Simulation summary

[DFT (PBEsol)] TiPd2 [I4/mmm], +2% uniaxial strain along [100]: V/N = 15 A^3/atom
[SG4] Nb6RhPt [Pm-3]: V/N = 17 A^3/atom
[MS0] Ta3W2Ru [P3m1]: V/N = 16 A^3/atom
[DFT (r2SCAN)] zinc oxide (ZnO) [F-43m]: V/N = 12 A^3/atom; vs measured: ZnO (P63mc): volume = 11.90 Å³/atom (293 K, diffraction)
[DFT (PBEsol)] ordered Zr3Sn0.5Si0.5 [Pm-3]: V/N = 20 A^3/atom
[DFT (PBEsol)] ordered Mg0.75Zn0.25GeO3 [C2]: V/N = 11 A^3/atom
[AM05] rhodium (Rh) [R-3m]: V/N = 14 A^3/atom; vs measured: Rh (Fm-3m): volume = 13.75 Å³/atom (diffraction)
[r2SCAN+SOC] ScPtPd2 [P4/mmm], at 10 GPa: V/N = 15 A^3/atom
[DFT (r2SCAN)] cubic dicalcium silicide, +1.5% uniaxial strain along [001]: V/N = 31 A^3/atom
[LAK] B1 zirconium nitride: V/N = 12 A^3/atom; vs measured: volume = 11.99 Å³/atom (diffraction)
[hybrid DFT (HSE06)] BaHfAs2 [R-3m]: V/N = 27 A^3/atom
[SCAN] BaCd2N2 [P-3m1]: V/N = 18 A^3/atom
[DFT (PBEsol)] ordered In2P0.5Sb0.5Bi [P-4m2]: V/N = 34 A^3/atom
[SevenNet-0 (machine-learned potential)] CaGaAlSe2S2 [P21], +1.6% biaxial strain in the (010) plane: V/N = 26 A^3/atom
[hybrid DFT (HSE06)] In5GaAsP3Sb2 [P1]: V/N = 28 A^3/atom
[CHGNet 0.3.0 (machine-learned potential)] PbCoCu2O4 [P4/mmm]: V/N = 14 A^3/atom
[MACE-MPA-0 (machine-learned potential)] HfAgCu4 [F-43m]: V/N = 14 A^3/atom
[hybrid DFT (HSE06)] Cu2ZnSiS2Se2 [Fmm2], at 6 GPa: V/N = 18 A^3/atom
[DFT (r2SCAN)] PbLa2SnO6 [R3]: V/N = 16 A^3/atom
[MACE-MPA-0 (machine-learned potential)] Sr8BaLaZn2 [I4/mmm]: V/N = 44 A^3/atom
[PET-OMat-S (machine-learned potential)] Cu3AsTe4 [I-42m], -2% uniaxial strain along [100]: V/N = 27 A^3/atom
[PET-OMat-S+D3(BJ) (machine-learned potential)] delafossite CuGaO2 [R-3m], +1% biaxial strain in the (10-10) plane: V/N = 11 A^3/atom; vs measured: unstrained CuGaO2 (R-3m): volume = 11.32 Å³/atom (diffraction)
[PET-OMat-S (machine-learned potential)] xenotime-type lutetium phosphate, +3% uniaxial strain along [001]: V/N = 12 A^3/atom; vs measured: unstrained LuPO4 (I41/amd): volume = 11.44 Å³/atom (298 K, diffraction)
[DFT-LDA] CsZn4BiAs2 [P4/mmm]: V/N = 24 A^3/atom
[DFT (PBEsol)] ordered Ba0.5Sr0.5Cu2O2 [I-4m2]: V/N = 15 A^3/atom
[SOGGA11] FePb [Cmmm]: V/N = 21 A^3/atom
[DFT (r2SCAN)] KNaTeBr2Cl4 [C2]: V/N = 33 A^3/atom
[rVV10] tungsten dioxide (WO2) [R3m]: V/N = 12 A^3/atom; vs measured: WO2 (P21/c): volume = 11.09 Å³/atom (diffraction)
[AM05] BaSrGa4 [F-43m]: V/N = 23 A^3/atom
[HSEsol] MoRh3Ga2 [P4/mmm]: V/N = 13 A^3/atom
[DFT (PBEsol)] BaZn4La [F-43m]: V/N = 22 A^3/atom
[DFT (PBEsol)] MgZn3Se3Te [P3m1], +1% biaxial strain in the (11-20) plane: V/N = 25 A^3/atom